DFT results

formula	symmetry	case	experimental value	functional	remark	result
tetragonal PbTiO₃	No. 99	-	volume 12.63 Å³/atom (diffraction)	vdW-DF	-	mean atomic volume 14.7 Å³ per atom
hexagonal NbWSe₄	No. 187	Sb_W, 1 in every 4 substituted	-	PBE+D3(BJ)	-	average DOS within approximately ±0.4 eV of the Fermi level 0.535 states/eV per atom
rhombohedral Si₂CGe	No. 160	N_C (site 2 of 2), 1 in every 8 substituted	-	DFT-LDA	doubtful: it includes the strain energy of another functional's geometry	energy of substitution -0.76 eV
hexagonal HfVN₂	No. 187	neutral Hᵢ, 32-atom host supercell, chemical potentials taken from the elemental phases	-	SCAN	doubtful: it includes the strain energy of another functional's geometry	defect formation energy 0.37 eV
MnCo2Pd3Ni6	Pm	-	-	GGA-PBEsol	-	net spin moment 1.01 μB/atom
Li2Si2O5	Ccc2	Cd substituting for Li, 12.5% Cd	-	GGA-PBEsol	-	unit-cell parameter a 5.877 Å; b lattice parameter 14.86 Å; c-axis length 4.871 Å; average distance from the dopant site to its 4 nearest neighbors 2.371 Å; lattice volume change on a per-atom basis 3.562 %
orthorhombic TaNb₂CN₂	No. 44	-	-	PET-OMat-S (machine-learned potential)	-	mean atomic volume 11.2 Å³ per atom
MgS2	R-3m	(11-20) surface, 5.9 Å film	-	r²SCAN	doubtful: it includes the strain energy of another functional's geometry	E_surf 0.71 J m⁻²
rutile SnO₂(100)	-	11.9-Å-thick slab	SnO2 (P42/mnm): electron affinity 4.8 eV	PBE+D3	-	electron affinity χ 7.10 eV
SrHg	Pm-3m	(110) surface, 8.5 Å film	-	GGA-PBE	-	E_surf 0.51 J m⁻²
hexagonal ordered Hf₀.₅Zr₀.₅(11-20)	No. 187	9.5-Å-thick slab	-	GGA-PBEsol	-	work function φ 3.20 eV
monoclinic Ta₄Nb₄C₅P₃	No. 8	-	-	rev-vdW-DF2	doubtful: it includes the strain energy of another functional's geometry	ΔE_mix vs. Pmm2 TaNbP₂ and Pmm2 TaNbC₂ 199.0 meV/atom
orthorhombic ZnScGaO₄	No. 74	-	-	GGA-PBE	-	average electron effective mass 0.28 mₑ
cubic InN(110)	No. 216	10.6-Å-thick slab	-	BLYP	-	E_vac − E_VBM 4.94 eV
trigonal Ga₂BAl₃N₆	No. 157	neutral Oᵢ, 36-atom host supercell, chemical potentials taken from the elemental phases	-	rSCAN	doubtful: it includes the strain energy of another functional's geometry	defect formation energy 1.36 eV
hexagonal LaPd₂Ga₃	No. 191	neutral Pd_Ga, periodic cell with 36 atoms	-	GGA-PBEsol	-	average DOS within approximately ±0.4 eV of the Fermi level 0.468 states/eV per atom